r²SCAN+rVV10 run on Pb3Zr2TiO9 (Amm2, No. 38), -4.5% biaxial strain parallel to (100), zero out-of-plane strain (remark: doubtful) finished: directionally averaged hole effective mass (harmonic mean) = 0.562 m_e
PBE run on CoPtAl2 (Fm-3m, No. 225), keeping the CoNiAl2 lattice finished: bulk modulus B0 = 280 GPa
LDA run on rocksalt scandium nitride finished: Poisson's ratio νH in the Hill approximation = 0.191, aggregate compressional wave velocity VP = 10.14 km/s, shear sound speed (polycrystalline) = 6.270 km/s, Debye temperature derived from elastic moduli = 928.9 K; vs lab value: Debye temperature = 721 K
PBE run on C15 MgZn2 (Fd-3m, No. 227) finished: volume per atom = 16.7 A^3/atom; vs lab value: MgZn2 (P63/mmc): volume = 16.23 Å³/atom (diffraction)
LAK run on Mn2NiAuPb2 (R3m) finished: magnetic moment per atom = 1.35 μB/atom
PBEsol run on YScIn2N4 (R-3m, No. 166) finished: Debye temperature derived from elastic moduli = 531.6 K
WC run on Y2GaN3 (I4/mmm, No. 139) finished: bulk modulus B0 = 161 GPa
PBE run on Fe7Co (Im-3m, No. 229), -3% uniaxial strain parallel to [110] finished: D_calc = 8.238 g/cm³, mean nearest-neighbour distance = 2.425 angstrom, distance from iron to the closest atom in its first coordination shell = 2.425 angstrom, longest Fe–X distance (X = first-shell neighbor) = 2.478 angstrom, mean ε_trans = 0.953 %
PBEsol run on LaPb3 (Pm-3m, No. 221), keeping the LaIn3 lattice finished: D(E) averaged from about 0.2 eV below to about 0.2 eV above EF = 0.622 states/eV per atom, G_Hill = 37.77 GPa, Young's modulus (Voigt–Reuss–Hill average) = 99.39 GPa, elastic stiffness constant C11 = 121.5 GPa, elastic stiffness constant C12 = 74.05 GPa, elastic stiffness constant C44 = 51.60 GPa
r²SCAN+rVV10 run on WMo3S6Se2 (Pmm2, No. 25) (remark: doubtful: it includes the strain energy of another functional's geometry) finished: formation energy from the elements = -0.96 eV per atom
PBE run on AlGaN2 (R-3m, No. 166) finished: volume per atom = 9.1 A^3/atom
optB86b-vdW run on ThTc2Si2 (I4/mmm, No. 139), +0.8% biaxial strain parallel to (001) finished: volume per atom = 17.8 A^3/atom
LDA run on YAg2Al3 (P6/mmm, No. 191) finished: D(E) averaged from about 0.4 eV below to about 0.4 eV above EF = 0.403 states/eV per atom
PET-MAD-S 1.6 (machine-learned potential) run on In8P7As (Cm, No. 8) finished: G_Hill = 29.01 GPa, Young's modulus (Voigt–Reuss–Hill average) = 75.51 GPa, Poisson's ratio νH in the Hill approximation = 0.302, Vickers hardness (empirical model) = 4.380 GPa, aggregate compressional wave velocity VP = 4.602 km/s, shear sound speed (polycrystalline) = 2.453 km/s
RPBE run on titanium carbide (P6_3mc, No. 186) finished: volume per atom = 12.2 A^3/atom; vs lab value: TiC (Fm-3m): volume = 10.13 Å³/atom (diffraction)
PBEsol run on Hg2Zn2S3Se (P3m1, No. 156), keeping the Cd2Zn2S3Se lattice finished: lowest optical phonon frequency at Γ (imaginary shown as negative) = 13.03 cm^-1
r2SCAN run on Mo2Ni (P-3m1) finished: D(E) averaged from about 0.2 eV below to about 0.2 eV above EF = 1.060 states/eV per atom, mean carrier speed at the Fermi energy = 3.778 10⁵ m/s
PET-MAD-S 1.6 (machine-learned potential) run on ScYOsMg (F-43m, No. 216) finished: formation energy from the elements = -0.24 eV per atom
AM05 run on lanthanum aluminate (P3m1, No. 156) finished: volume per atom = 13.2 A^3/atom; vs lab value: LaAlO3 (Pm-3m): volume = 11.11 Å³/atom (diffraction)
CHGNet 0.3.0 (machine-learned potential) run on Bi2O2Te (I4/mmm) finished: volume per atom = 21.0 A^3/atom
PBE run on Gd2SeP (R-3m), +0.5% biaxial strain in the (0001) plane (remark: doubtful) finished: D(E) averaged from about 0.2 eV below to about 0.2 eV above EF = 0.539 states/eV per atom
PBEsol run on Pb2Si3C3Sn2 (R3m, No. 160), pressurized to 16 GPa finished: volume per atom = 16.0 A^3/atom
GW (G₀W₀@PBEsol) run on Zr3TiO8 (P-43m, No. 215) finished: theoretical band gap Eg = 5.34 eV
rigid-ion Morse (force field) run on beta-quartz silica finished: relative energy vs. the C2/c polymorph = -33.77 meV per atom